compound, symmetry, case, theory, remark, result, lab value
LaNiSn2Ge, I4mm, -, HISS, -, density of electronic states g(E) within roughly 0.2 eV on either side of the Fermi level 0.212 states/eV per atom, -
InGa4PAs4, R3m, -, PBEsol, without LO-TO splitting, ω_max(Γ) 353 cm⁻¹, -
CsLiS, "R-3m, rhombohedral", -, r2SCAN, -, atomic volume 31 Å³ per atom, -
CoAg7, "I4/mmm, tetragonal", on the lattice of CoPd7, PBEsol, -, magnetic moment per atom 0.2 Bohr magnetons per atom, -
Mg3ZnTe4, "P-43m, cubic", -, PBEsol, -, atomic volume 32 Å³ per atom, -
Ga5C3N, "P6_3mc, hexagonal", on the lattice of Al5C3N, HSE06, -, calculated E_gap 1.5 eV, -
Ta4Al2CN, "P-3m1, trigonal", -, PBEsol, -, B0 214 GPa, -
SrPbCl4, "P4/mmm, tetragonal", -, PBEsol, -, static dielectric constant 18, -
Mg4SSe3, "R3m, rhombohedral", -, PBEsol, -, atomic volume 25 Å³ per atom, -
PbZn3Te4, P-43m, -, HISS+SOC, -, calculated lowest direct bandgap 1.682 eV; hole effective mass mh* harmonically averaged over directions 0.372 mₑ, -
Y4OS3, "Cmmm, orthorhombic", -, HSE06, -, atomic volume 19 Å³ per atom, -
CaAlGa3O7, "P1, triclinic", -, LDA, -, CBM effective mass 0.37 mₑ, -
ZnIn3SbTe4, P1, -, r2SCAN, -, softest optical mode frequency at q = 0 (negative if unstable) 51.33 cm⁻¹, -
CsLiCdTeSe, "C222_1, orthorhombic", -, SOGGA, -, vL (polycrystal) 2.711 km/s; transverse elastic wave velocity in the polycrystal 1.509 km/s; elastic Debye temperature θD 161.3 K, -
HfCoGe2, "P4/nmm, tetragonal", +1.5% biaxial strain in the (110) plane, PET-OMat-S (machine-learned potential), without LO-TO splitting, ω_max(Γ) 289 cm⁻¹, -
Ga3AlAs4, R3m, -, GFN1-xTB (tight binding), without LO-TO splitting, ω_max(Γ) 331 cm⁻¹, -
TiW2O8, C2/m, -, LDA, -, CBM effective mass 1.01 mₑ, -
NbMoGe2, "Imm2, orthorhombic", -, HSE06, -, calculated E_gap 0.0 eV, -
AlSiP, R3m, -, PBEsol, -, atomic volume 20 Å³ per atom, -
K2Na2OSe, P4mm, -, PBEsol, -, maximum zone-centre vibrational frequency of the computational cell 281.6 cm⁻¹, -
Ba2Cu2STeSe, "Cm, monoclinic", "+2% biaxial strain in the (001) plane, other dimensions held", r2SCAN, without LO-TO splitting, ω_max(Γ) 240 cm⁻¹, -
VPt2Ni2, "C2/m, monoclinic", -, r2SCAN+rVV10, -, E_form -0.3 eV/atom, -
Ge2STe, R3m, -, r2SCAN0, -, calculated lowest direct bandgap 1.553 eV, -
LaLuP2, "R-3m, rhombohedral", -, PBEsol, -, density of electronic states g(E) within roughly 0.2 eV on either side of the Fermi level 0.133 states/eV per atom, -
GeSb2Te4 (GST124), "R3m, rhombohedral", +3% uniaxial strain along [11-20], LDA, -, softest optical mode frequency at q = 0 (negative if unstable) 38.53 cm⁻¹, -
Sr2LaNbO6, "R-3, rhombohedral", -, mBEEF, -, CBM effective mass 1.05 mₑ, -
Al4BiAsSb2, "R3m, rhombohedral", -, HSE06, -, E_form -0.3 eV/atom, -
χ-WCo3, -, -1% uniaxial strain along [0001], HSE06, doubtful, atomic volume 11 Å³ per atom, unstrained WCo3 (P63/mmc): volume = 11.69 Å³/atom (diffraction)
Ca3Ti2O7, "I4/mmm, tetragonal", -, SevenNet-0+D3(BJ) (machine-learned potential), -, atomic volume 12 Å³ per atom, -
gallium antimonide-I, -, at 4.5 GPa, r2SCAN, -, atomic volume 27 Å³ per atom, -
MgPbAsP, I212121, -, r2SCAN+D3(BJ), -, calculated lowest direct bandgap 0.464 eV, -
HfNb2Se6, "P-31m, trigonal", -, HSE06+D3(BJ), -, calculated E_gap 0.0 eV, -